First-principles data

Ag5MgCa (No. 119) by PET-OMat-S (machine-learned potential) => mean atomic volume 20 Å3/atom
Na2Li2V4SeS7 (Cm) by MACE-MPA-0 (machine-learned potential) => mean atomic volume 16 Å3/atom
TaHf3Sb4 (No. 146) by r2SCAN+SOC => mean atomic volume 21 Å3/atom
SnInAgZr (No. 47) by r2SCAN => mean atomic volume 21 Å3/atom
SrPdNiGa5 (Imm2) by PBEsol => mean atomic volume 18 Å3/atom
Co5Cr2V (No. 139) by SevenNet-0 (machine-learned potential) => mean atomic volume 11 Å3/atom
RuSn2 (I4/mcm) by OFR2 => mean atomic volume 19 Å3/atom [experimental value: volume 19.37 Å³/atom (diffraction)]
ZrTi3Nb3 (P21/m) by r2SCAN => mean atomic volume 18 Å3/atom
Ti5VSn2O2 (Amm2) by PBEsol => mean atomic volume 14 Å3/atom
AgAuZr2 (No. 139) by r2SCAN => mean atomic volume 19 Å3/atom
V2Ti2CN3 (No. 166) by MACE-MPA-0 (machine-learned potential) => mean atomic volume 9 Å3/atom
HfBi2FeO6 (No. 14) by PET-OMat-S (machine-learned potential) => mean atomic volume 13 Å3/atom
Au5Sn (R32) by HISS => mean atomic volume 18 Å3/atom [experimental value: volume 17.88 Å³/atom (diffraction)]
Sn2AuLa5 (No. 55) by r2SCAN => mean atomic volume 33 Å3/atom
post-perovskite magnesium metagermanate by rigid-ion Morse (force field) => mean atomic volume 9 Å3/atom [experimental value: MgGeO3 (C2/c): volume 10.88 Å³/atom (293 K, diffraction)]
Ti2Mo2Se7Te (Pm) by rev-vdW-DF2 => mean atomic volume 21 Å3/atom
NbMoSi (P-62m) by PET-OMat-S (machine-learned potential) => mean atomic volume 16 Å3/atom
Al2Mg5Ca (No. 12) by HSE03 => mean atomic volume 23 Å3/atom
lead(II) oxide (PbO) (No. 129) by rev-vdW-DF2 => mean atomic volume 20 Å3/atom [experimental value: volume 19.64 Å³/atom (2 K, diffraction)]
GaIn3Te4 (No. 8) by MACE-MPA-0+D3(BJ) (machine-learned potential) => mean atomic volume 34 Å3/atom
Ru3CoRh2Al6 (Cmmm) by r2SCAN => mean atomic volume 13 Å3/atom
Cd2SeTe (I-42d) by r2SCAN => mean atomic volume 32 Å3/atom
Zn3RhCa2 (No. 194) by MACE-MPA-0 (machine-learned potential) => mean atomic volume 19 Å3/atom
Mg4Sc3Ag (P4/mmm) by SevenNet-l3i5 (machine-learned potential) => mean atomic volume 22 Å3/atom